Simulation summary

We ran r2SCAN+U on Fe<sub>2</sub>Co<sub>3</sub>Ca<sub>3</sub>O<sub>12</sub> in Ia-3d, #230 and found that its bulk modulus is 131 GPa.
When Ni<sub>4</sub>CoGeTe<sub>2</sub> in R-3m, #166 is calculated with r2SCAN, the shear modulus is 50 GPa and the Young's modulus is 131 GPa.
We ran r2SCAN+rVV10 on a (021)-oriented TlNaBr<sub>4</sub> surface in P2<sub>1</sub>2<sub>1</sub>2<sub>1</sub>, #19 and found that its surface energy is 0.19 J/m2.
We ran r2SCAN on the (110) surface of Ga4As3N in P-43m and found that its surface energy is 0.53 J/m2.
When HfGaSbO<sub>6</sub> in P2<sub>1</sub>/c, #14 (spin-unpolarized) is calculated with r2SCAN+rVV10, the volume is 11.0 Å³/atom.
When MgLi<sub>2</sub>As<sub>2</sub> in C2/m, #12 is calculated with r2SCAN+rVV10, the mass that the first step takes up as O2 is 8.5 %.
When W<sub>2</sub>SnSr<sub>4</sub>O<sub>12</sub> in R-3, #148 is calculated with r2SCAN, the net magnetic moment is 0.00 μB/atom.
When V<sub>2</sub>RuO<sub>5</sub> in Cc, #9 is calculated with r2SCAN+U, the largest atomic moment is 1.18 μB, the magnetisation is 0.29 T and the lead of parallel spins over the best other order is 28 meV per magnetic atom.
We ran r2SCAN on CrTi2V2S6 in R-3 and found that its volume is 16.8 Å³/atom.
When SnS<sub>6</sub> in P-1, #2 is calculated with HSE06, the calculated least direct gap is 1.65 eV.
We ran r2SCAN+U on WAl<sub>2</sub>O<sub>6</sub> in P4<sub>2</sub>/mnm, #136 and found that its shear modulus is 146 GPa and its Young's modulus is 364 GPa.
We ran r2SCAN on wadsleyite (Mg2SiO4) in Imma and found that its bulk modulus is 172 GPa. As measured, Mg2SiO4 (Imma) has a bulk modulus of 174 GPa (β, 298 K).
We ran GW (G0W0 from HSE06) on InAgF<sub>4</sub> in R-3m, #166 and found that its calculated band gap is 4.95 eV.
When Ni2Au2Se5 in R-3m is calculated with r2SCAN+rVV10, the volume is 19.5 Å³/atom.
When copper(II) metasilicate (CuSiO<sub>3</sub>) in Pnma, #62 is calculated with r2SCAN, the volume is 10.3 Å³/atom. In experiments on CuSiO3 (R-3), the volume is 15.50 Å³/atom (diffraction).
When MnGaB in Imma is calculated with r2SCAN (remark: the magnetic order is undecided), the net magnetic moment is 0.70 μB/atom.
When B5O3N3 in Ama2 is calculated with r2SCAN, the net magnetic moment is 0.00 μB/atom.
When Mg<sub>3</sub>K<sub>2</sub>O<sub>4</sub> in Ibam, #72 is calculated with r2SCAN+U, the volume is 15.3 Å³/atom.
When Cu<sub>2</sub>Y<sub>2</sub>O<sub>5</sub> in P4<sub>2</sub>/m, #84 is calculated with r2SCAN+U, the largest atomic moment is 0.60 μB, the magnetisation is 0.00 T and the lead of parallel spins over the best other order is -27.9 meV per magnetic atom.
We ran HSE06 on vanadium(II) oxide (VO) in Pmmn, #59 and found that its calculated least direct gap is 3.60 eV, its density is 5.64 g/cm³ and its energy above competing phases is -39 meV/atom. Experimentally, VO (Fm-3m) has a density of 5.758 g/cm³.
We ran r2SCAN on MnTcO4 in I41md and found that its largest atomic moment is 2.48 μB, its magnetisation is 0.00 T and its size of the spin polarisation at Fermi level is 0.00 %.
We ran r2SCAN on InPt<sub>2</sub>Ge in Pmn2<sub>1</sub>, #31 and found that its density is 13.50 g/cm³, its energy above competing phases is 50 meV/atom, its cohesive energy is 4.94 eV/atom and its states at Fermi level is 0.29 per eV per atom.
We ran r2SCAN on IrGe in P63/mmc and found that its density is 13.60 g/cm³, its cohesive energy is 5.78 eV/atom and its states at Fermi level is 0.341 per eV per atom.
When Ni<sub>2</sub>C in R-3m, #166 is calculated with r2SCAN, the density is 7.93 g/cm³, the energy above competing phases is 151 meV/atom, the cohesive energy is 5.49 eV/atom and the states at Fermi level is 0.77 per eV per atom.